First-principles data

DD-RSH-CAM gives NaYOsH6 (space group F-43m, #216) (at 4 GPa) a calculated band gap of 5.1 eV.

GFN1-xTB (tight binding) predicts that 3R-WS2 (space group R3m, #160) (uniaxial [1-100] strain of -1.6%) (remark: doubtful: it relaxed to a cell whose proportions differ from the given one's by over 8%) has an energy relative to the unstrained cell of 2.758 meV/atom and a uniaxial stress, positive in tension of -3.314 GPa.

GGA-PBEsol gives Hg2MgSe2Te (space group I-4m2, #119) a volume of 30 Å³ per atom.

HSE06 gives ScGaAl2N4 (space group Pmm2, #25) a calculated band gap of 3.8 eV.

r²SCAN+rVV10 predicts that bromellite (BeO) (shear strain of +5.4% between the [11-20] and [0001] directions) has a calculated band gap of 8.3 eV. In experiments on unstrained BeO (wurtzite, P63mc), the band gap is 10.5 eV (approximate value).

r²SCAN+D3(BJ)-ATM predicts that Y2In2Se5S (space group Cm) (-1.5% uniaxial strain along [001]) has a volume of 28 Å³ per atom.

GGA-PBEsol gives MgS2 (space group Pa-3, #205) (-1% (001) biaxial strain) a calculated smallest direct gap of 2.444 eV.

HISS gives Sr2N2H (space group C2/c) (remark: doubtful: the k-mesh, or the interpolation on it, may be too coarse) a density of states within about 0.2 eV of the Fermi level of 0.161 states/eV per atom.

r²SCAN predicts that Pt3Al (space group Pm-3m) has a lattice constant a of 3.889 Å, a density of 17.28 g/cm³ and a mean distance to the nearest neighbour of 2.750 Å. Experimentally, it has a = 3.876 Å (Cu3Au type). Experimentally, Pt3Al (phase not stated) has a density of 17.453 g/cm³ (X-ray).

MACE-MPA-0 (machine-learned potential) gives CoAlSi (space group P21/m) a shear modulus (Hill average) of 78.38 GPa, a Young's modulus (Hill average) of 202.0 GPa, a Poisson's ratio (Hill average) of 0.289, a longitudinal speed of sound in a polycrystal of 7.558 km/s, a transverse speed of sound in a polycrystal of 4.120 km/s and an elastic Debye temperature of 572.2 K.

rMS-RPBEl gives TaZnGaMg (space group I-4m2) a volume of 17 Å³ per atom.

HSE06 predicts that NaBiTi2O6 (space group Imm2) has a calculated smallest direct gap of 3.964 eV. Experiment gives NaBiTi2O6 (alloy, R3c) a band gap of 3.26 eV (diffuse reflectance).

r²SCAN predicts that Mg2LiInSe4 (space group Cm, #8) has a volume of 26 Å³ per atom.

HSE06 gives NbW2Mo9 (space group Immm) (+1.5% biaxial strain in the (010) plane) (remark: doubtful) an energy relative to the unstrained cell of 10.07 meV/atom.

HSE06 gives PtPd2Cu (space group P4/mmm, #123) a volume of 14 Å³ per atom.

SG4 gives CaAuAgGe2 (space group I-4m2) (on the lattice of CaAuCuGe2) a density of states within about 0.2 eV of the Fermi level of 0.264 states/eV per atom.

r²SCAN predicts that Ta4Nb3 (space group P6/mmm, #191) has a density of states within about 0.4 eV of the Fermi level of 0.898 states/eV per atom.

MS-B86bl predicts that NbTi2AlB (space group P4/mmm, #123) has a volume of 16 Å³ per atom.

HSE06 predicts that Ag2CdGeS2Te2 (space group C2) has a calculated band gap of 1.1 eV.

GGA-PBEsol predicts that TiFe2Al (space group Fm-3m) has a volume of 12 Å³ per atom.

BLYP predicts that Hf4Pd (space group I4/mmm) (remark: doubtful: it includes the strain energy of another functional's geometry) has a formation energy of -0.3 eV per atom.

GGA-PBEsol gives Ba2CaWO6 (space group I4/m, #87) a calculated band gap of 2.9 eV. Experimentally, it has an optical gap of 3.6 eV (at room temperature, from the onset of optical absorption).

PBEsol+DMFT predicts that W2VC2Si (space group Amm2, #38) has a largest lasting moment of a d shell in the paramagnet of 0.248 μB, a largest instantaneous moment of a d shell of 1.817 μB and a mass enhancement of the quasiparticles of 1.146.

HSE12s gives PtPd2 (space group P-3m1) (+2% biaxial strain in the (0001) plane) a lowest optical phonon at the zone centre (negative if imaginary) of 85.12 cm⁻¹.

vdW-DF2 predicts that LaAl3 (space group Pmmn, #59) has a volume of 23 Å³ per atom.

r²SCAN gives Li2HfO3 (space group C2/m) a highest zone-centre vibration of the computed cell of 663.6 cm⁻¹.

r²SCAN gives SnGe2Si2C (space group P1, #1) a density of states within about 0.4 eV of the Fermi level of 0.049 states/eV per atom, a highest zone-centre vibration of the computed cell of 778.2 cm⁻¹ and an energy of mixing from Ge3Si2C and Sn3Si2C in the Imm2 structure of -4.162 meV/atom.

LDA gives Ba2Mn4PbGe3 (space group Amm2) a net magnetic moment of 0.8 μB per atom.

optB86b-vdW predicts that TiTa3V2N6 (space group R32, #155) has a calculated band gap of 0.0 eV.

r²SCAN gives HfZrMoRh (space group P4mm, #99) (at 3 GPa) a volume of 18 Å³ per atom.

HSE06 predicts that BeSe (space group P42/mnm, #136) (uniaxial [001] strain of +2%) has a calculated band gap of 3.8 eV. Measurements on unstrained BeSe (F-43m) find a band gap of 4.0 eV.

GGA-PBEsol predicts that ordered Hg0.75Zn0.25Te (space group Amm2, #38) (at 2 GPa) (remark: without LO-TO splitting) has a highest zone-center phonon frequency of 177 cm⁻¹.